Sc3Ag2Zn (P4/mmm) / DFT-r2SCAN / mean atomic volume 19.4 Å³ per atom
TaPb2CGe2 (I-4m2, tetragonal) / DFT (LDA) / theoretical energy gap 0.00 eV
AuAg (R-3m, rhombohedral) / DFT-PBEsol (remark: without LO-TO splitting) / highest-frequency Γ mode without LO–TO splitting 173 cm⁻¹
ordered Mg0.5Zn0.5Te (P-4m2, tetragonal), -2.25% biaxial strain in the (001) plane / DFT-r2SCAN / E_strained − E_unstrained 5.403 meV per atom / mean in-plane stress (negative in compression) -1.271 GPa
CaCo2SiSn (I4mm, tetragonal) / DFT-HSE06 / mean atomic volume 17.0 Å³ per atom
ZrPdCuSn (F-43m, cubic) / WC / mean density of states in a window of roughly ±0.2 eV centred on EF 0.363 states/eV per atom / average vF 6.319 10⁵ m/s
Ga2SeS4 (C2/m, monoclinic) / DFT (LDA) / harmonic average of the effective mass of holes over crystal directions 0.627 m₀ / Γ-point frequency of the computational cell's topmost phonon branch 411.6 cm⁻¹
MgV2O6 (C2/m), at 16 GPa / DD-r²SCANH / theoretical smallest direct gap 4.207 eV
BaLaGa2Ge2 (P-3m1) / SCAN+rVV10 / mean density of states in a window of roughly ±0.2 eV centred on EF 0.436 states/eV per atom
PdO2 (palladium(IV) oxide) (P-3m1, trigonal) / r²SCAN+rVV10 / average electron effective mass 0.72 m₀
BaTiV2O8 (P-3m1) / DFT-PBEsol / static dielectric constant ε0 20.9
GeS2 (germanium(IV) sulfide) (I-42d, tetragonal), +3% biaxial strain in the (001) plane, other dimensions held / DFT (LDA) (remark: doubtful: it relaxed to a cell whose proportions differ from the given one's by over 8%) / E_strained − E_unstrained 5.853 meV per atom / mean in-plane stress (negative in compression) 1.336 GPa
Zn2Si (Fm-3m, cubic), +2% biaxial strain in the (001) plane / DFT-PBEsol / lowest ω_opt(Γ) (< 0 if imaginary) 128.7 cm⁻¹
Cu3TaS2Te2 (Cmm2, orthorhombic), at 4 GPa / DFT-r2SCAN / maximum distance from S to its first-shell neighbors 2.318 Å / ΔV/V0 -8.155 %
chalcopyrite Ga0.5Al0.5As / DFT-HSE06 / theoretical energy gap 2.11 eV
gray elemental selenium, -1% biaxial strain in the (0001) plane / SOGGA / theoretical smallest direct gap 0.869 eV; vs experimental value: unstrained Se (P3221): smallest direct gap = 1.95 eV (at an unstated temperature)
CaCo2SiSb (I4mm, tetragonal) / rMS-RPBEl / mean density of states in a window of roughly ±0.2 eV centred on EF 0.506 states/eV per atom
ScIrCoAl (I-4m2) / DFT (LDA) / mean atomic volume 13.6 Å³ per atom
MgCdZn3Se5 (R3m) / DFT-PBEsol / mean atomic volume 24.2 Å³ per atom
Ba2CrNbSO5 (I4mm, tetragonal) / SevenNet-0 (machine-learned potential) (remark: not the ground state) / lowest ω_opt(Γ) (< 0 if imaginary) 70.01 cm⁻¹
Fe2Co (I4/mmm, tetragonal), at 4 GPa / MACE-MPA-0 (machine-learned potential) / lowest ω_opt(Γ) (< 0 if imaginary) 208.0 cm⁻¹
chalcopyrite CdSiAs2 (I-42d) / DFT-r2SCAN / theoretical smallest direct gap 1.089 eV; vs experimental value: band gap = 1.55 eV (chalcopyrite, 298 K, direct)
BaAg2HfSe3S (P1) / DFT-PBEsol / lowest ω_opt(Γ) (< 0 if imaginary) 34.29 cm⁻¹ / orientationally averaged electronic relative permittivity εr,∞ 7.699 / static refractive index n(0) averaged over directions 2.775
L12 Ni3Sn (Pm-3m, cubic), -0.8% uniaxial strain along [001] / DFT-PBEsol (remark: without LO-TO splitting) / highest-frequency Γ mode without LO–TO splitting 266 cm⁻¹